LDA run on Ag1 In1 Ni1 (space group I4mm, No. 107) finished: E_form = 0.04 eV atom⁻¹
r2SCAN run on ordered In0.8Al0.2As (space group I-4, No. 82) (remark: doubtful: it includes the strain energy of another functional's geometry) finished: E_form = -0.44 eV atom⁻¹
r2SCAN run on ZrSnGeSiO8 (space group Imm2) finished: E_form = -2.43 eV atom⁻¹
PBE run on Mg2Ge2AsP3 (space group C2) finished: E_form = -0.32 eV atom⁻¹
MACE-MPA-0+D3(BJ) (machine-learned potential) run on YGaAlN3 (space group P21) finished: E_form = -1.26 eV atom⁻¹
PBEsol run on Ba2 Co2 Hf2 Mg3 (space group P2/m, No. 10) (remark: doubtful: it includes the strain energy of another functional's geometry) finished: E_form = 0.15 eV atom⁻¹
PET-OMat-S+D3(BJ) (machine-learned potential) run on ordered Ga0.5Al0.5P (space group R3m, No. 160) finished: E_form = -0.49 eV atom⁻¹
LDA run on monoclinic InGaO3 (space group C2/m) (remark: doubtful: it includes the strain energy of another functional's geometry) finished: E_form = -2.04 eV atom⁻¹
LAK run on CdAlGaS4 (space group I-4) (remark: doubtful: it includes the strain energy of another functional's geometry) finished: E_form = -1.08 eV atom⁻¹
r²SCAN+D3(BJ) run on Al1 As3 Ga1 In1 (space group Imm2, No. 44) finished: E_form = -0.45 eV atom⁻¹
PBE run on ordered Sb2Se0.5S2.5, freestanding sheet finished: E_form = -0.21 eV atom⁻¹
PBEsol run on O12 Se4 Sn1 Ti1 (space group P-1, No. 2) finished: E_form = -1.37 eV atom⁻¹
revTPSS run on hexagonal CsCdBr3 (remark: doubtful: it includes the strain energy of another functional's geometry) finished: E_form = -1.38 eV atom⁻¹ [experimental value: formation enthalpy -743 kJ/mol (powder, 298.1 K, solution calorimetry)]
MACE-MPA-0+D3(BJ) (machine-learned potential) run on Sn3ZnO4 (space group Amm2) finished: E_form = -1.38 eV atom⁻¹
PET-MAD-S 1.6 (machine-learned potential) run on C1 Sn1 (space group Pnnm, No. 58) finished: E_form = 0.82 eV atom⁻¹
PBE+D3(BJ) run on As1 Br1 Zn2 (space group R3m, No. 160) finished: E_form = -0.35 eV atom⁻¹
PBE+D3 run on In4 S1 Se2 Te1 (space group P3m1, No. 156) (remark: doubtful: it includes the strain energy of another functional's geometry) finished: E_form = -0.47 eV atom⁻¹
PBE run on ordered GaP0.125As0.875 (space group Cm, No. 8) finished: E_form = -0.35 eV atom⁻¹
PBEsol run on Mo1 Re1 S8 W2 (space group Pm, No. 6), freestanding sheet, 1L (remark: doubtful: it includes the strain energy of another functional's geometry) finished: E_form = -0.76 eV atom⁻¹
SCAN run on Al8 C3 Ge1 Si2 (space group Cm, No. 8) (remark: doubtful: it includes the strain energy of another functional's geometry) finished: E_form = 0.10 eV atom⁻¹
PBEsol run on ordered InP0.5Sb0.5 (space group P3m1, No. 156) finished: E_form = -0.08 eV atom⁻¹
PBEsol run on Hf1 O2 (space group P42/nmc, No. 137) (remark: doubtful: it includes the strain energy of another functional's geometry) finished: E_form = -3.63 eV atom⁻¹ [experimental value: Hf1 O2 (phase not stated): formation enthalpy -1140 kJ/mol, or -3.93 eV/atom (293 K)]
r²SCAN+rVV10 run on Nb1 Se2 Te2 W1 (space group P-6m2, No. 187) (remark: doubtful: it includes the strain energy of another functional's geometry) finished: E_form = -0.52 eV atom⁻¹
r²SCAN+D3(BJ)-ATM run on BiSb5Te9 (space group Cm) (remark: doubtful: it includes the strain energy of another functional's geometry) finished: E_form = -0.15 eV atom⁻¹